We ran r2SCAN+U on Mn15GeO4F24 in Cm and found that its formation energy from the elements is -2.71 eV atom⁻¹. We ran HSE on YBiV2O8 in I-4m2 and found that its formation energy from the elements is -2.56 eV atom⁻¹. We ran r2SCAN+rVV10 on spinel Cu2GeO4 in I41/amd and found that its formation energy from the elements is -1.22 eV atom⁻¹. We ran r2SCAN+rVV10 on Sn4SbSe7 in Cm and found that its formation energy from the elements is -0.39 eV atom⁻¹. When Mn4Fe2Ga3 in P-3m1 is calculated with r²SCAN, the formation energy from the elements is -0.13 eV atom⁻¹. We ran r²SCAN on Nb3S2 (niobium sulfide) in I4/mmm and found that its formation energy from the elements is -0.87 eV atom⁻¹. When Zr13Hf26BN26 in R3 (ISPIN = 1) is calculated with r²SCAN, the formation energy from the elements is -1.60 eV atom⁻¹. We ran r2SCANh on Zn16HfTi7O32 (zinc hafnium titanium oxide) in C2 and found that its formation energy from the elements is -2.41 eV atom⁻¹. We ran HSE on Si53B in F-43m and found that its formation energy from the elements is 0.02 eV atom⁻¹. We ran HSE on Nd3Si2S8Br in C2/c and found that its formation energy from the elements is -1.67 eV atom⁻¹. We ran r2SCAN+rVV10 on Y3Zn2Al in P-3m1 and found that its formation energy from the elements is -0.41 eV atom⁻¹. When NbIn31Sb32 (niobium indium antimonide) in P-43m is calculated with r2SCAN+rVV10, the formation energy from the elements is -0.17 eV atom⁻¹. When dysprosium manganite (DyMnO3) in P63cm is calculated with r²SCAN, the formation energy from the elements is -3.06 eV atom⁻¹. When Zn2Si2As3P in C2 is calculated with HSE, the formation energy from the elements is -0.30 eV atom⁻¹. In the lab, CuSeO3 (phase not stated) shows a formation enthalpy of -386.9 kJ/mol (single crystal, 298.15 K, solution calorimetry). We ran r²SCAN on orthorhombic perovskite copper(II) selenite and found that its formation energy from the elements is -0.77 eV atom⁻¹. Experiment gives RuSc (Pm-3m) a formation enthalpy of -89 kJ/mol (powder, direct synthesis calorimetry). When B2 RuSc in Pm-3m is calculated with r2SCAN+rVV10, the formation energy from the elements is -0.55 eV atom⁻¹.